First-principles data

formula & space group & method & remark & cell volume per atom [A^3/atom] & measured \\
\hline
Ge$_6$TeSe$_3$S$_2$ & P1, No. 1 & PET-MAD-S 1.6 (machine-learned potential) & doubtful: it relaxed to a cell whose proportions differ from the given one's by over 8% & 24 & - \\
AgIn$_2$AsSe$_2$ & I$\bar{4}$m2, No. 119 & PET-OMAD-S (machine-learned potential) & - & 28 & - \\
MoRu$_3$Al$_2$ & P4/mmm, No. 123 & r2SCAN meta-GGA & - & 14 & - \\
Mg$_4$SnSb & P4/mmm, No. 123 & PET-OMat-S (machine-learned potential) & - & 27 & - \\
Nb$_3$W & P4/mmm, No. 123 & r2SCAN meta-GGA & - & 17 & - \\
PtCu$_2$Al$_2$ & P3m1, No. 156 & MACE-MPA-0 (machine-learned potential) & - & 15 & - \\
Bi$_2$Te$_3$ & Pnma, No. 62 & MACE-MPA-0+D3(BJ) (machine-learned potential) & - & 33 & Bi2Te3 (R-3m): volume = 33.87 Å³/atom (diffraction) \\
ScNiGa & Imma, No. 74 & HSE06 hybrid DFT & - & 15 & - \\
ZrPtZn & P$\bar{6}$2m, No. 189 & DFT-LDA & - & 17 & - \\
ordered Pt$_3$Si$_{0.75}$Ge$_{0.25}$ & P$\bar{4}$2m, No. 111 & HSE06 hybrid DFT & - & 15 & - \\
BaPb$_3$ & R$\bar{3}$m, No. 166 & r2SCAN meta-GGA & - & 34 & - \\
ZnTe & F-43m & Stillinger-Weber (force field) & - & 28 & volume = 28.22 Å³/atom (diffraction) \\
ordered MgS$_{0.75}$Te$_{0.25}$ & P$\bar{4}$m2, No. 115 & r2SCAN+rVV10 & - & 25 & - \\
TeSe$_3$O$_8$ & Pm, No. 6 & rev-vdW-DF2 & - & 14 & - \\
WS2O & P6/mmm & PET-MAD-S 1.6 (machine-learned potential) & - & 22 & - \\
Hf5Al & P-62m & PET-OMAD-S (machine-learned potential) & - & 21 & - \\
ordered Cd$_{0.75}$Zn$_{0.25}$S & R3m, No. 160 & PET-OMat-S (machine-learned potential) & - & 25 & - \\
La$_2$Cu$_3$Pd$_3$Ni$_4$ & Cmmm, No. 65 & MACE-MPA-0 (machine-learned potential) & - & 16 & - \\
LiTaCoAl & F$\bar{4}$3m, No. 216 & GGA-PBEsol & - & 13 & - \\
ordered Hf$_{0.5}$Ti$_{0.5}$Rh$_3$In$_2$ & Amm2, No. 38 & MACE-MPA-0 (machine-learned potential) & - & 17 & - \\
Mg2ZrO4 & C2/m & MACE-MPA-0 (machine-learned potential) & - & 13 & - \\
AgAlTeSe & I2$_1$2$_1$2$_1$, No. 24 & HSE06 hybrid DFT & - & 28 & - \\
W & - & HSE06 hybrid DFT & - & 16 & volume = 15.85 Å³/atom (diffraction) \\
hexagonal-diamond Ge & P63/mmc & GGA-PBEsol & - & 23 & Ge (Fd-3m): volume = 22.64 Å³/atom (298 K, diffraction) \\
TiWB$_2$ & Pmc2$_1$, No. 26 & GGA-PBEsol & - & 10 & - \\
Ca$_2$RuGa & R3m, No. 160 & GGA-PBEsol & - & 27 & - \\
FePt8 & I4/mmm & r2SCAN meta-GGA & - & 15 & - \\
Fr3RbAg4 & Pmmm & r2SCAN meta-GGA & - & 44 & - \\
BaPbF6 & R-3 & HSE06 hybrid DFT & - & 16 & BaPbF6 (R-3m): volume = 15.08 Å³/atom (diffraction) \\
ordered Ag$_2$Te$_{0.5}$SeS$_{1.5}$ & C2/m, No. 12 & PET-OMat-S (machine-learned potential) & - & 21 & - \\
Ca2CuGe2 & C2/m & r2SCAN meta-GGA & - & 21 & - \\
Pt$_5$Pd & P2/m, No. 10 & EAM (force field) & doubtful: the cell's symmetry or starting geometry may have kept it from a lower structure & 15 & - \\